Within DFT-r2SCAN, K4PdSn4 in C2/c, no. 15 is found to have a formation energy of -0.41 eV/atom. Within DFT-r2SCAN, K2Sr2NCl3 in R-3m is found to have a volume of 26.1 Å³/atom. LuHf2TaO8 in P1, no. 1 was studied in DFT-r2SCAN, where its formation energy equals -3.63 eV/atom. Within DFT-r2SCAN, CsNiO2 in C2/c, no. 15 (remark: the magnetic order is undecided) is found to have a largest atomic moment of 0.66 μB, a magnetisation of 0.13 T and a lead of parallel spins over the best other order of 0.0 meV per magnetic atom. Within HSEsol, InAlP2 in I-42d, no. 122 is found to have a computed least direct gap of 2.23 eV and a density of 3.77 g/cm³. Experimentally, Al0.5In0.5P (alloy, F-43m) has a smallest direct gap of 2.61 eV (film, 6e+17 carriers per cm³, p-type cladding layer in laser structure, photoreflectance). RhSnS in P21/c was studied in r²SCAN+rVV10, where its formation energy equals -0.64 eV/atom. Within DFT-r2SCAN, PbTcO3 in Fd-3m is found to have a largest atomic moment of 1.46 μB, a magnetisation of 0.42 T, a size of the spin polarisation at Fermi level of 96 % and a lead of parallel spins over the best other order of 13 meV per magnetic atom. He2NiO2 in R-3m, no. 166 was studied in r²SCAN+rVV10, where its formation energy equals -0.54 eV/atom. Within HSEsol, Sr2ZnWO6 in C2/m, no. 12 is found to have a computed band gap of 4.60 eV. Within DFT-HSE06, KBSe3 in Cc, no. 9 is found to have a computed band gap of 2.33 eV. LuHfOs2 in Fm-3m, no. 225 (spin-paired calculation) was studied in DFT-r2SCAN, where its computed band gap equals 0.00 eV. Mg4Ir7As6 in Im-3m, no. 229 was studied in DFT-r2SCAN, where its volume equals 15.7 Å³/atom. As measured, Mg4Ir7As6 (Im-3m) has a volume of 15.53 Å³/atom (diffraction).